Computed values

[HISS] FeSi (Pm-3m): cell volume per atom = 9.7 Å^3/atom
[DFT-HSE06] TaVCN (Imm2): N(E) within ~0.2 eV of E_F = 0.541 states/eV per atom, average band velocity magnitude at E_F = 2.829 10⁵ m/s
[MACE-MPA-0 (machine-learned potential)] LuCuO2 (R-3m, no. 166), +2% equibiaxial strain in (10-10): cell volume per atom = 15.0 Å^3/atom
[DFT (LDA)] rhombohedral Bi2Se3 (R-3m, no. 166), +2.4% [11-20] uniaxial strain: calculated band-gap energy = 0.16 eV [measured: unstrained Bi2Se3 (tetradymite type, R-3m): band gap = 0.28 eV]
[HSE06+D3] berndtite (SnS2) (P-3m1, no. 164), under +1.5% shear between [0001] and [11-20]: calculated minimum direct band gap = 2.813 eV, ΔE vs. the undeformed cell = 0.097 meV/atom, shear component of the stress tensor = 0.085 GPa [measured: unstrained SnS2 (CdI2 type, P-3m1): smallest direct gap = 2.88 eV (single crystal, forbidden direct transitions, optical absorption)]
[GLLB-SC] PbHgSe2 (R3m, no. 160): calculated band-gap energy = 1.09 eV
[DFT-PBEsol] PbCdSSe (R3m, no. 160): stiffness matrix element C13 = 51.95 GPa, stiffness matrix element C33 = 93.05 GPa, stiffness matrix element C44 = 30.70 GPa, Poisson's ratio (Hill) = 0.329, longitudinal wave velocity of the polycrystalline aggregate = 3.666 km/s, v_t (polycrystal) = 1.851 km/s
[DFT-PBEsol] CrFe2Rh (I4/mmm, no. 139) (remark: doubtful): stiffness matrix element C12 = 77.93 GPa, stiffness matrix element C13 = 84.05 GPa, stiffness matrix element C33 = 256.5 GPa, stiffness matrix element C44 = 149.7 GPa, largest local magnetic moment (spin contribution) = 2.120 μB, Poisson's ratio (Hill) = 0.157
[DFT-r2SCAN] Sc3YAl2N6 (P-3m1): hole effective mass (harmonic mean over directions) = 0.445 m_0
[LMBJ] B2CSe (I-42d): calculated band-gap energy = 1.69 eV
[DFT-r2SCAN] HfSnO4 (I-4m2), +1.6% biaxial strain in the (110) plane, other dimensions held: nearest-neighbor distance averaged over all atoms = 2.070 Å, shortest Hf–neighbor distance in the first coordination shell = 2.073 Å, maximum first-shell Hf–neighbour separation r_max = 2.147 Å
[MACE-MPA-0 (machine-learned potential)] NaLi2MoF6 (R-3, no. 148): lowest optical phonon frequency at Γ (imaginary shown as negative) = 108.3 cm-1
[sX-LDA] Hf2IrCu (Fm-3m, no. 225), in the Hf2FeCu lattice: calculated band-gap energy = 0.00 eV
[DFT-PBEsol] PbSi5C6 (P31m, no. 157): cell volume per atom = 11.4 Å^3/atom
[PET-OMAD-S (machine-learned potential)] Ag2HgGeSSe3 (Cm, no. 8), +0.5% equibiaxial strain in (001): lowest optical phonon frequency at Γ (imaginary shown as negative) = 19.64 cm-1
[DFT-PBEsol] MgZn2SSeTe (P1): electron effective mass = 0.14 m_0
[rVV10] TlCdFBr2 (P2_1/m, no. 11) (remark: without LO-TO splitting): ω_max(Γ) = 318 cm-1
[SevenNet-0 (machine-learned potential)] Ba2CdO3 (P-3m1, no. 164): cell volume per atom = 18.8 Å^3/atom
[DFT-PBEsol] ordered NiGe0.5Si0.5 (Pmn2_1, no. 31): E_form = -0.47 eV/atom
[DFT-PBEsol] TaBiV2O10 (Amm2, no. 38) (remark: doubtful: two programs disagree under PBEsol): electron effective mass = 1.41 m_0
[DFT (LDA)] FeB2 (P6/mmm): cell volume per atom = 6.9 Å^3/atom [measured: volume = 8.12 Å³/atom (diffraction)]
[optB86b-vdW] Nb3TiC4 (Cmmm): cell volume per atom = 11.0 Å^3/atom
[DFT-HSE06] Al3NPAs (Imm2, no. 44): calculated minimum direct band gap = 1.224 eV
[DFT-r2SCAN] Rb2CaThO4 (P2/m, no. 10): electron effective mass = 0.67 m_0